DFT results

| Crystal | Symmetry | Case | Theory | Calculated lowest direct band-gap energy E_dir [eV] | lab value |
|---|---|---|---|---|---|
| InAlO3 | R3m, rhombohedral | -1% biaxial strain in the (0001) plane | HSE06@PBE | 4.295 | - |
| InI (indium monoiodide) | P6_3/mmc, hexagonal | - | WC | 0.489 | - |
| GaAlN2 | R3m, rhombohedral | at 4.5 GPa | HSE06@PBE | 4.217 | - |
| α-quartz silicon(IV) oxide | P3_121, trigonal | -0.5% biaxial strain in the (0001) plane | HSE06@PBE | 7.991 | unstrained SiO2 (P42/mnm): optical gap 8.75 eV (single crystal, 290 K, optical absorption threshold) |